## HfW2N4 in Pbcm, #57
r2SCAN meta-GGA results
net magnetization: 0.00 Bohr magnetons per atom

## Ga2HfO5 in C2/m, #12
HSE06 hybrid DFT results
net magnetization: 0.00 Bohr magnetons per atom

## LiMg2NTe in P4/mmm, #123
r2SCAN meta-GGA results
net magnetization: 0.00 Bohr magnetons per atom

## Hf2Zr2CN3 in R-3m
r2SCAN meta-GGA results
net magnetization: 0.00 Bohr magnetons per atom

## Sr3Sn2O5S2 in I4/mmm, #139
r2SCAN+rVV10 results
net magnetization: 0.00 Bohr magnetons per atom

## Cu2Sn2Si3P6 in I-42m, #121
r2SCAN meta-GGA results
net magnetization: 0.00 Bohr magnetons per atom

## CsCl-type CeAl
r2SCAN meta-GGA results
net magnetization: 0.00 Bohr magnetons per atom
experimental value: CeAl (Cmcm): saturation moment per atom 0.8 μB (in a saturating field, 2 K, magnetisation at 140 kOe)

## GeSb4Se4 in P-3m1
rev-vdW-DF2 results
net magnetization: 0.00 Bohr magnetons per atom

## NaAgZn4Sc2O8 in P-3m1
r2SCAN meta-GGA results
net magnetization: 0.00 Bohr magnetons per atom

## In3As2P in I-4m2, #119
r2SCAN+rVV10 results
net magnetization: 0.00 Bohr magnetons per atom

## Cu2ZnI4 in I-42m, #121
r2SCAN+rVV10 results
net magnetization: 0.00 Bohr magnetons per atom

## La2AlI3 in P4/nmm, #129
r2SCAN meta-GGA results
remark: the magnetic order is undecided
net magnetization: 0.11 Bohr magnetons per atom

## LiCuAl7O14H5 in R3m, #160
r2SCAN meta-GGA results
net magnetization: 0.00 Bohr magnetons per atom

## BiTeF in R-3m
r2SCAN meta-GGA results
net magnetization: 0.00 Bohr magnetons per atom

## BaPbLa2Ga2O8 in P-1
r2SCAN meta-GGA results
net magnetization: 0.00 Bohr magnetons per atom

## HfMo2O8 in C2/m, #12
vdW-DF3-opt2 results
net magnetization: 0.00 Bohr magnetons per atom